First-principles data

r2SCAN run on SmFeO3 in R3c (remark: 4f levels left out) finished: calculated Eg = 1.85 eV [lab value: SmFeO3 (Pnma): optical gap 2.06 eV]
r²SCAN+rVV10 run on hexagonal HgSrO2 in P63/mmc finished: average volume per atom = 19.9 Å^3/atom [lab value: HgSrO2 (P3221): volume 20.14 Å³/atom (diffraction)]
r2SCAN run on LiEuAs in Pnma finished: average volume per atom = 21.9 Å^3/atom
r2SCAN run on hexagonal CuPt4Eu in P-6m2 (remark: the magnetic order is undecided) finished: largest site-resolved magnetic moment = 6.69 μB, magnetisation μ0M = 0.72 T, magnitude of the spin polarisation P at the Fermi energy = 48 %, E(lowest non-FM order) − E(FM) = 3 meV per magnetic atom
r²SCAN+rVV10 run on Ca3Y2Th2Te10 in P-3m1, no spin finished: ρ = 5.58 g/cm^3, cohesive energy per atom = 4.76 eV/atom
r²SCAN+rVV10 run on monoclinic AuAg2PS4 in C2 finished: net magnetization = 0.00 Bohr magnetons per atom
r²SCAN+U run on monoclinic CrRb3TeF5 in C2/m finished: average volume per atom = 25.1 Å^3/atom
r2SCAN run on tetragonal Sn2FeZr5 in I4/mcm finished: average volume per atom = 21.4 Å^3/atom
r²SCAN+rVV10 run on trigonal Rh2PtPdTe4 in P-3m1 finished: ρ = 10.20 g/cm^3, cohesive energy per atom = 4.35 eV/atom, DOS at the Fermi level = 0.599 per eV per atom
r²SCAN+U run on scheelite-type barium molybdate finished: ρ = 4.91 g/cm^3, decomposition energy (negative if stable) = -113 meV atom⁻¹ [lab value: density 4.975 g/cm³ (scheelite)]
a learned potential, which relaxed it where DFT didn't run on CoFeHTeO6 in Pc finished: volume after relaxation with a machine-learning potential only = 9.87 Å^3/atom, formation energy after relaxation with a machine-learned potential only = -1.343 eV/atom, energy relative to competing phases after MLIP-only relaxation = 29 meV atom⁻¹
r2SCAN run on orthorhombic CdNa2Se2 in Pbcn, metal: Na finished: reduction potential vs. Na = 1.08 V, first-step Na uptake capacity = 94 mAh/g, oxidation potential vs. Na metal = 1.81 V, first-step Na extraction capacity = 28 mAh/g